DFT results

In the lab, YPo (Fm-3m) shows a volume of 30.53 Å³/atom (diffraction). With PET-MAD-S 1.6 (machine-learned potential), we obtain for YPo [P6$_3$/mmc] an average volume per atom of 32 Å³/atom.
With r²SCAN, we obtain for a 2D sheet of ordered BiOCl$_{0.5}$Br$_{0.5}$ (in-plane strain: +2%, biaxial) an ionization potential of 7.7 eV.
Calculations on GaAlBAs3 [Cm] with HSE03 yield a theoretical band-gap energy of 1.2 eV.
Calculations on La2WO6 [Pmn21] (-2.25% biaxial strain in the (001) plane) with GGA-PBEsol yield a frequency of the lowest Γ-point optical mode (negative values denote imaginary frequencies) of 40.96 cm⁻¹, a relative permittivity ε$_r$ (electronic contribution, averaged over directions) of 4.760 and an isotropically averaged refractive index n(λ → ∞) of 2.182.